{"compound": "NbMoN2", "space_group": "No. 187", "method": "PET-OMat-S (machine-learned potential)", "compression modulus [GPa]": 328}
{"compound": "Co6SiSb", "space_group": "No. 123", "system": "-1.5% uniaxial strain parallel to [001]", "method": "SevenNet-l3i5 (machine-learned potential)", "strain energy [meV per atom]": 0.834, "uniaxial stress σ (positive in tension) [GPa]": -1.440}
{"compound": "NbCoSe2", "space_group": "P-4m2", "system": "+1.2% biaxial strain in the (001) plane", "method": "HSE06", "net spin moment [μB per atom]": 0.20}
{"compound": "CaSnTeO6", "space_group": "P312", "system": "+1% uniaxial strain along [1-100]", "method": "HSE06", "lattice parameter along the a axis [Å]": 5.307, "c lattice constant [Å]": 5.030, "mass per unit volume [g/cc]": 5.214, "mean NN distance [Å]": 1.994, "minimum first-shell coordination distance d_min of Ca [Å]": 2.415, "longest Ca bond length in the first coordination shell [Å]": 2.429}
{"compound": "Yb2NiPdSb2", "space_group": "No. 115", "system": "constrained to the Yb2PdPtSb2 lattice", "method": "HSE06", "computed energy gap [eV]": 0.00}
{"compound": "Co2NiAg3", "space_group": "No. 156", "system": "under biaxial strain of +2% in the (0001) plane", "method": "PBEsol", "lattice parameter along the a axis [Å]": 2.740, "c lattice constant [Å]": 12.97, "mass per unit volume [g/cc]": 9.853, "mean NN distance [Å]": 2.588, "minimum first-shell coordination distance d_min of Ni [Å]": 2.377, "longest Ni bond length in the first coordination shell [Å]": 2.740}
{"compound": "TaCo3B2", "space_group": "No. 191", "method": "PET-OMat-S (machine-learned potential)", "single-crystal elastic constant C44 [GPa]": 199.5, "polycrystalline Poisson's ratio ν (Hill average)": 0.254, "longitudinal sound speed in the polycrystalline material [km/s]": 6.784, "transverse elastic wave velocity in the polycrystal [km/s]": 3.897, "Debye temperature from elastic constants [K]": 601.0}
{"compound": "Sc3CrN4", "space_group": "No. 13", "method": "PBEsol", "remark": "doubtful: the gap is so narrow that the bands may be crossed or inverted", "computed minimum direct energy gap [eV]": 0.443}
{"compound": "CsZnH3", "space_group": "No. 221", "method": "SevenNet-0 (machine-learned potential)", "formation energy from the elements [eV per atom]": 0.01}
{"compound": "TiW2O8", "space_group": "No. 164", "method": "HSE06+D3", "computed energy gap [eV]": 3.96}
{"compound": "Pt4Cu3Sn", "space_group": "No. 139", "method": "MACE-MPA-0 (machine-learned potential)", "remark": "without LO-TO splitting", "highest-frequency Γ mode without LO–TO splitting [1/cm]": 205}
{"compound": "Zr3Pd4In2", "space_group": "No. 164", "system": "P = 9 GPa", "method": "HSE06", "near-Fermi-level density of states (DOS, window half-width ≈ 0.2 eV) [states/eV per atom]": 0.357}
{"compound": "Mn3Fe3PtCo", "space_group": "No. 99", "method": "PBEsol", "remark": "doubtful", "net spin moment [μB per atom]": 0.71}
{"compound": "C28H22O2S4", "space_group": "No. 14", "system": "P = 2 GPa", "method": "rVV10", "remark": "without LO-TO splitting", "highest-frequency Γ mode without LO–TO splitting [1/cm]": 3176}
{"compound": "Ga7P3As4", "space_group": "No. 160", "method": "HSEsol", "computed energy gap [eV]": 1.64}
{"compound": "ordered Cu4Sn0.5Ge0.5", "space_group": "No. 89", "system": "+1% uniaxial strain parallel to [110]", "method": "mBEEF", "near-Fermi-level density of states (DOS, window half-width ≈ 0.2 eV) [states/eV per atom]": 0.245}
{"compound": "AlO", "space_group": "P41212", "system": "on the lattice of GaO", "method": "HLE17", "remark": "doubtful", "effective mass of electrons [m0]": 0.95}
{"compound": "Li2HgSiSeTe3", "space_group": "No. 1", "method": "PET-OMAD-S (machine-learned potential)", "Voigt–Reuss–Hill shear modulus [GPa]": 6.92, "VRH Young's modulus [GPa]": 18.25, "polycrystalline Poisson's ratio ν (Hill average)": 0.318, "longitudinal sound speed in the polycrystalline material [km/s]": 2.251, "transverse elastic wave velocity in the polycrystal [km/s]": 1.163, "Debye temperature from elastic constants [K]": 126.8}
{"compound": "Ga2Al4AsP5", "space_group": "P3m1", "method": "GAM", "harmonic average of the effective mass of holes over crystal directions [m0]": 0.377, "Voigt–Reuss–Hill shear modulus [GPa]": 52.36, "VRH Young's modulus [GPa]": 128.6, "single-crystal elastic constant C11 [GPa]": 157.7, "single-crystal elastic constant C12 [GPa]": 44.64}
{"compound": "Mn3CoGa4", "space_group": "No. 123", "system": "under biaxial strain of -1% in the (110) plane", "method": "PBEsol+DMFT", "largest long-lived d-shell local moment in the paramagnetic state [μ_B]": 2.589, "max. d-shell μ_inst [μ_B]": 2.995}
{"compound": "V2Mn3Al", "space_group": "No. 123", "method": "vdW-DF-C09", "remark": "doubtful", "net spin moment [μB per atom]": 0.39}
{"compound": "HfNbF6", "space_group": "Fm-3m", "system": "-0.5% biaxial strain in the (111) plane", "method": "PBEsol", "volume [A^3/atom]": 17.5}
{"compound": "In2SnS", "space_group": "I-42d", "method": "MACE-MPA-0+D3(BJ) (machine-learned potential)", "remark": "without LO-TO splitting", "highest-frequency Γ mode without LO–TO splitting [1/cm]": 237}
{"compound": "lead dioxide", "space_group": "No. 62", "system": "+1% uniaxial strain parallel to [010]", "lab value": "unstrained PbO2 (P42/mnm): volume 13.88 Å³/atom (diffraction)", "method": "r²SCAN", "volume [A^3/atom]": 13.5}
{"compound": "RbKLiP", "space_group": "No. 11", "method": "HSE06", "mean Li-site bond distance (CN = 2) [Å]": 2.394}
{"compound": "hafnium oxysulfide", "space_group": "No. 198", "system": "+3% uniaxial strain parallel to [001]", "method": "r²SCAN", "mass per unit volume [g/cc]": 8.122, "mean NN distance [Å]": 2.235, "minimum first-shell coordination distance d_min of Hf [Å]": 2.068, "longest Hf bond length in the first coordination shell [Å]": 2.089, "mean strain normal to the load axis [%]": -0.940}
{"compound": "MgWN2", "space_group": "P63/mmc", "system": "-1% biaxial strain in the (0001) plane", "method": "MACE-MPA-0 (machine-learned potential)", "strain energy [meV per atom]": 3.152, "mean biaxial stress (tension positive) [GPa]": -5.209}
{"compound": "Tl2GeBr3Cl2I", "space_group": "No. 8", "system": "constrained to the Cs2GeBr3Cl2I lattice", "method": "HSE06", "effective mass of electrons [m0]": 0.57}
{"compound": "ZnV2Se4", "space_group": "No. 12", "method": "PET-OMat-S (machine-learned potential)", "compression modulus [GPa]": 58}
{"compound": "Sn5S2Se2Te", "space_group": "No. 160", "system": "under biaxial strain of +1.6% in the (10-10) plane", "method": "GW (G0W0@r²SCAN)", "computed energy gap [eV]": 0.15}
{"compound": "Ba2TaGeO6", "space_group": "No. 123", "method": "PBEsol", "compression modulus [GPa]": 135}
{"compound": "Pd5Au", "space_group": "No. 123", "method": "PET-OMAD-S (machine-learned potential)", "single-crystal elastic constant C44 [GPa]": 64.28, "polycrystalline Poisson's ratio ν (Hill average)": 0.406, "longitudinal sound speed in the polycrystalline material [km/s]": 4.217, "transverse elastic wave velocity in the polycrystal [km/s]": 1.677, "Debye temperature from elastic constants [K]": 229.7}